DFT results

LDA run on ZnIn2Se4 [P-42m], +1% biaxial strain in the (001) plane finished: cell volume per atom = 25.8 Å³ per atom; vs lab value: unstrained ZnIn2Se4 (I-4): volume 26.60 Å³/atom (diffraction)
rVV10 run on HfMo2O8 (hafnium molybdate) [P-3m1], (0001) biaxial strain, ε = -3.6% finished: E_strain = 14.69 meV per atom, mean in-plane stress (negative in compression) = -4.001 GPa
LDA run on cesium zinc arsenide CsZnAs [P-6m2] finished: modulus of rigidity (Hill average) = 24.11 GPa, aggregate Young's modulus Y (VRH) = 59.74 GPa, single-crystal elastic constant C11 = 91.00 GPa, single-crystal elastic constant C12 = 31.43 GPa, single-crystal elastic constant C13 = 13.27 GPa
r2SCAN run on 4H-silicon carbide [P63mc], at 10 GPa finished: a = 3.036 Å, cell parameter along the c axis = 9.937 Å, volumetric mass density = 3.358 g/cm3, avg. NN distance r_NN = 1.859 Å, shortest C–neighbor distance in the first coordination shell = 1.857 Å, largest C–ligand distance in the first coordination shell = 1.868 Å; vs lab value: SiC (4-layer polytype, P63mc) at ambient pressure: density 3.21 g/cm³ (ceramic, sintered, mixed 4H/6H, powder with 0.6 wt% O); SiC (4H, P63mc) at ambient pressure: a = 3.074, c = 10.061 Å
PBEsol run on TiNb2Si2C5 [R3m], fixed HfNb2Si2C5 cell finished: calculated bandgap energy = 0.00 eV
BLYP run on Sr-Ni-Cu compound SrNi2Cu3 [P6/mmm], fixed SrNi2Zn3 cell finished: calculated bandgap energy = 0.00 eV
rVV10 run on tin titanium oxide SnTiO3 [P21/m], (010) biaxial strain, ε = -2.4% finished: cell volume per atom = 14.4 Å³ per atom
r²SCAN+rVV10 run on Ti5S2Se6Te2 [P3m1], ε_biax = +2% in the (0001) plane, all other strains zero finished: density of states within about 0.4 eV of the Fermi energy = 0.399 states/eV per atom, E_strain = 7.387 meV per atom, mean in-plane stress (negative in compression) = 2.515 GPa
PBEsol run on Cu3Si (tricopper silicide) [I4/mmm] finished: phonon-limited basal-plane resistivity at 300 K = 5.330 uOhm cm, 300 K lattice-scattering resistivity along c = 7.228 uOhm cm, λ = 0.236, electron mean free path λ (300 K) = 16.93 nm; vs lab value: Cu3Si (phase not stated): resistivity 53 μΩ cm (film, 293 K)
SevenNet-0 (machine-learned potential) run on In4Bi2SbSe [I-42m] finished: modulus of rigidity (Hill average) = 8.19 GPa, aggregate Young's modulus Y (VRH) = 22.67 GPa, single-crystal elastic constant C11 = 41.29 GPa, single-crystal elastic constant C12 = 27.10 GPa, single-crystal elastic constant C13 = 28.47 GPa, single-crystal elastic constant C33 = 43.58 GPa
PET-OMat-S (machine-learned potential) run on In2Al3P2Sb3 [R3m] finished: single-crystal elastic constant C44 = 24.71 GPa, Hill-averaged Poisson ratio = 0.273, theoretical Vickers hardness (H_v, empirical model) = 4.089 GPa, longitudinal wave velocity of the polycrystalline aggregate = 4.495 km/s, speed of sound (shear waves, polycrystal) = 2.512 km/s, elastic Debye temperature θ_D = 272.4 K
LDA run on GeSb2Se2Te2 [R-3m] finished: formation energy per atom = -0.05 eV atom⁻¹